Simulation summary

Q: What does MACE-MPA-0 (machine-learned potential) give for D022 NbAl3 (I4/mmm) (+0.75% biaxial strain in the (001) plane)?
A: The wavenumber of the lowest-lying optical phonon at the Brillouin zone centre (negative if imaginary) is 184.3 cm-1.

In the lab, La2ZnTiO6 (P21/c) shows a volume of 12.33 Å³/atom (diffraction).
Task: estimate the SevenNet-l3i5 (machine-learned potential) result for La2ZnTiO6 (Fm-3m).
Answer: volume 12.4 Å3/atom